Au$_{2}$CuSn [P4/mmm] by LDA => V/N 16.7 Å³/atom
LaSc2In3Te6 [Cm] by LDA => V/N 30.7 Å³/atom
Ga$_{3}$AlPAs$_{3}$ [Amm2], -0.75% biaxial strain in the (001) plane by PET-OMAD-S+D3(BJ) (machine-learned potential) => V/N 21.3 Å³/atom
MgYScHfO6 [R3], -3.6% biaxial strain in the (0001) plane by r2SCAN => V/N 11.6 Å³/atom
ScSeF [C2/m], +2.25% biaxial strain in the (001) plane by MACE-MPA-0+D3(BJ) (machine-learned potential) => V/N 18.3 Å³/atom
PbSi$_{6}$C$_{2}$Ge$_{5}$ [R3m] by MACE-MPA-0 (machine-learned potential) => V/N 19.7 Å³/atom
Sn2Ge3S2Se3 [R3m], at 2 GPa by LDA => V/N 21.3 Å³/atom
V$_{3}$In [P4/mmm] by HISS => V/N 14.8 Å³/atom
anti-ReO3 Cu$_{3}$N by PBEsol => V/N 13.4 Å³/atom; vs experimental value: volume 13.87 Å³/atom (diffraction)
Hg$_{7}$S$_{2}$Se$_{2}$Te$_{3}$ [R3m] by PBEsol => V/N 30.2 Å³/atom
ferroelectric LiNbO$_{3}$ [R3c], +0.5% biaxial strain in the (11-20) plane by HSE06 => V/N 10.6 Å³/atom; vs experimental value: unstrained LiNbO3 (R3c): volume 10.62 Å³/atom (293 K, diffraction)
Ca$_{2}$Si$_{3}$ [Immm] by MACE-MPA-0 (machine-learned potential) => V/N 20.6 Å³/atom